We ran MACE-MPA-0 (machine-learned potential) on Fe₃CoPdNi [P4mm] and found that its formation energy is 0.00 eV atom⁻¹.
When CuCrS2 [R3m] (+2% biaxial strain in the (0001) plane) is calculated with DFT (PBEsol) (remark: without LO-TO splitting), the ω_max(Γ) is 398 cm⁻¹.
When Ba₂MnCrO₆ [P4/mmm] is calculated with PBE+U, the net magnetization is 0.50 μB/atom.
We ran DFT (PBEsol) on ZrTaC2 [P4/mmm] and found that its cell volume per atom is 11.7 Å3/atom.
When a sheet of plumbous bromide (+1.2% equibiaxial in-plane strain) is calculated with BLYP, the calculated smallest direct gap is 3.206 eV.
When SnGe3HfSiN8 [Pm] (+1.5% uniaxial strain along [100], other dimensions held) is calculated with DFT (PBE), the calculated bandgap is 1.34 eV.
We ran r2SCAN+rVV10 on lead monosulfide [Fm-3m] (same cell size and shape as PbSe) and found that its Poisson's ratio from the Hill-averaged bulk and shear moduli is 0.214. When unstrained PbS (rock salt, Fm-3m) is measured, the Poisson's ratio is 0.28 (ultrasonic sound velocity).
We ran DFT-LDA on NaTi₂O₃ [P-3m1] (-2.4% uniaxial strain parallel to [11-20]) and found that its density of electronic states g(E) within roughly 0.2 eV on either side of the Fermi level is 0.330 states/eV per atom.
We ran WC on Ga₂NP [P3m1] (uniaxially strained by +2.4% along [0001], zero transverse strain) and found that its density of electronic states g(E) within roughly 0.2 eV on either side of the Fermi level is 0.095 states/eV per atom.
We ran revPBE on B2 ZrRu [Pm-3m] (at 5 GPa) and found that its cell volume per atom is 17.3 Å3/atom. When ZrRu (Pm-3m) at ambient pressure is measured, the volume is 17.16 Å³/atom (diffraction).
We ran DFT (PBEsol) on ZnSiN2 [R3m] (remark: doubtful) and found that its orientationally averaged electronic relative permittivity εr,∞ is 6.136.
We ran DFT (PBEsol) on Si₄CGe₃ [Amm2] and found that its calculated bandgap is 0.00 eV.
We ran TPSS on ScInAl₂O₆ [R3] (biaxial ε∥ = -2%, (11-20) plane) and found that its calculated smallest direct gap is 3.596 eV.
We ran HSE03 on In₃AlN₄ [Pm] and found that its calculated bandgap is 1.23 eV.
We ran DFT (PBE) on a sheet of TiReS₂Se₂ and found that its density of electronic states g(E) within roughly 0.2 eV on either side of the Fermi level is 0.319 states/eV per atom.
We ran DFT (PBEsol) on Ti₄MoN₅ [C2/m] and found that its density of electronic states g(E) within roughly 0.2 eV on either side of the Fermi level is 0.376 states/eV per atom.
We ran DFT (PBE) on Li₅FBr₄ [I4/mmm] and found that its formation energy is -1.79 eV atom⁻¹.
When Ge2ZrSiO6 [Pmm2] is calculated with HSE06@PBE, the calculated bandgap is 2.76 eV.
We ran DFT (PBE) on a sheet of molybdic anhydride (+0.75% equibiaxial in-plane strain) and found that its hole effective mass (harmonic mean over directions) is 1.268 m_0, its E_strained − E_unstrained is 0.558 meV per atom and its mean in-plane stress (σxx + σyy)/2 (negative in compression) is 0.974 N/m.
We ran PET-OMat-S (machine-learned potential) on K₃ErI₆ [Fm-3m] (remark: without LO-TO splitting) and found that its ω_max(Γ) is 137 cm⁻¹.
We ran DFT (PBEsol) on InPS₄ [I-4] (biaxial ε∥ = -0.75%, (100) plane) and found that its cell volume per atom is 23.6 Å3/atom. As measured, unstrained InPS4 (I-4) has a volume of 23.87 Å³/atom (diffraction).
We ran PBE+D3(BJ) on NbW₂MoS₈ [Pmm2] (biaxial ε∥ = +2%, (010) plane) and found that its distance from sulfur to the furthest atom in its first coordination sphere is 2.469 Å and its lattice strain perpendicular to the (010) planes is -0.491 %.
We ran vdW-DF-C09 on AlB₃N₄ [Pmm2] and found that its conduction-band effective mass is 0.81 m_0.
We ran MACE-MPA-0 (machine-learned potential) on Au₃Ag₅Sn₈ [Pm] and found that its cell volume per atom is 24.0 Å3/atom.
When Mg6As3Bi [R-3m] is calculated with PET-OMat-S (machine-learned potential) (remark: without LO-TO splitting), the ω_max(Γ) is 316 cm⁻¹.
We ran MS2 on Ba₂VNbO₆ [P4/mmm] and found that its net magnetization is 0.18 μB/atom.
When Li₂TaNbO₆ [R3] (shear strain of +1.5% between the [1-100] and [11-20] directions) is calculated with DFT (PBE), the conduction-band effective mass is 1.08 m_0.
We ran RPBE on CoAgAl [I4mm] (+1.6% uniaxial strain parallel to [001]) (remark: doubtful) and found that its density of electronic states g(E) within roughly 0.2 eV on either side of the Fermi level is 0.498 states/eV per atom.
When Cu₆AlSi [Pmm2] is calculated with SevenNet-l3i5 (machine-learned potential) (remark: without LO-TO splitting), the ω_max(Γ) is 307 cm⁻¹.
We ran DFT (PBE) on BaSc₂ZrS₄ [C2/m] (biaxial ε∥ = +0.75%, (001) plane) and found that its calculated bandgap is 0.00 eV.
We ran PET-OMAD-S (machine-learned potential) on In₃As₂Sb [Imm2] and found that its formation energy is -0.15 eV atom⁻¹.
We ran HSE06 hybrid DFT on SiO2 [P6222] and found that its calculated bandgap is 7.33 eV. Experiment gives SiO2 (amorphous, fused silica) a band gap of 9.0 eV (298 K).